Calculated properties

With G0W0 with spin-orbit coupling, we obtain for Bi2CaSe4 (R-3m) a calculated energy gap of 1.00 eV.

Calculations on cristobalite-type boron arsenate with G0W0 with spin-orbit coupling yield a calculated energy gap of 8.30 eV.

Calculations on HSbSr2 (P4/mmm) with HSE06 yield a calculated energy gap of 0.35 eV.

Calculations on Al2SeSi (I-42d) with HSE06+D3 yield a calculated energy gap of 1.70 eV.

Calculations on Ca2K2O7Si2 (C2/m) with HSE06 yield a calculated energy gap of 5.24 eV.

With HSE06, we obtain for TlCdF3 (Pm-3m) a calculated energy gap of 5.43 eV.

With DD-RSH-CAM with spin-orbit coupling, we obtain for AlB6O18ScSr6 (R-3) a calculated energy gap of 9.04 eV.

Calculations on CsI3Zn (Cmc2_1) with HSE06 yield a calculated energy gap of 4.08 eV.

With r²SCAN, we obtain for AgCu4Sr (Cmmm) a calculated energy gap of 0.00 eV.

Calculations on BaO5PdY2 (P4/mbm) with an optimally tuned hybrid with spin-orbit coupling yield a calculated energy gap of 4.39 eV.

Calculations on Ca3HgO4 (Pmmn) with HSE06 yield a calculated energy gap of 1.80 eV.

With r²SCAN+U, we obtain for F3FeLi (Cmc2_1) a calculated energy gap of 3.26 eV.

Calculations on strontium cerate (Pnma) with HSE06 yield a calculated energy gap of 4.25 eV.

With r²SCAN, we obtain for N2Pb3Sr7 (Pmna) a calculated energy gap of 0.00 eV.

Calculations on CS2Sc4 (Cmmm) with r²SCAN yield a calculated energy gap of 0.00 eV.

In the lab, InP (P63mc) shows a band gap of 1.42 eV (nanostructure, 300 K, photoluminescence). With HSE06, we obtain for WZ indium phosphide a calculated energy gap of 1.44 eV.

Calculations on TaIBr4 (P-1) with HSE06 yield a calculated energy gap of 2.54 eV.

With HSE06, we obtain for Y2MnO4(AsO4) (I-4m2) a calculated energy gap of 3.31 eV.

With DD-r²SCANH with spin-orbit coupling, we obtain for Ag2ZnBr2Cl2 (C2) a calculated energy gap of 4.54 eV.

Calculations on Pd4Pt5 (I4/mmm) with r²SCAN+rVV10 yield a calculated energy gap of 0.00 eV.

Calculations on MnC6H2O4N2·2H2O (P-1) with HSE06 yield a calculated energy gap of 2.42 eV.

Calculations on AgCd2InSe4 (I-42m) with HSE06 yield a calculated energy gap of 1.19 eV.

With HSE06, we obtain for O4Rb2Zn3 (C2/c) a calculated energy gap of 3.13 eV.

With HSE06, we obtain for witherite (barium carbonate) a calculated energy gap of 6.28 eV.

With G0W0 with spin-orbit coupling, we obtain for PbSe4Tl2Zr (C2/c) a calculated energy gap of 1.08 eV.

Calculations on GaGe2LiTe6 (Cc) with HSEsol yield a calculated energy gap of 1.05 eV.

As measured, ZnAl2Se4 (I-4) has a band gap of 3.52 eV (13 K, optical energy gap). With r²SCAN+rVV10, we obtain for zinc aluminum selenide (I-4) a calculated energy gap of 2.88 eV.

In experiments on Rb2Te (phase not stated), the band gap is 3.3 eV. With HSEsol, we obtain for antifluorite rubidium telluride (Fm-3m) a calculated energy gap of 2.66 eV.

Experiment gives Cs2AgBiCl6 (Fm-3m) a band gap of 2.77 eV (double perovskite). With HSE06, we obtain for cubic cesium silver bismuth chloride a calculated energy gap of 2.76 eV.

Experimentally, Cd0.2Zn0.8Se (alloy, zincblende, F-43m) has a band gap of 2.37 eV (film, 300 K, spectroscopic ellipsometry). With DD-RSH-CAM with spin-orbit coupling, we obtain for ordered Cd0.2Zn0.8Se (I-4m2) a calculated energy gap of 2.62 eV.

With HSE06, we obtain for CuMoO4-III (P-1) a calculated energy gap of 3.34 eV.

Experimentally, ZnGa2Te4 (I-4) has a band gap of 1.35 eV (defect chalcopyrite, 298 K, structure uncertain). Calculations on defect chalcopyrite ZnGa2Te4 (I-4) with HSE06 yield a calculated energy gap of 1.80 eV.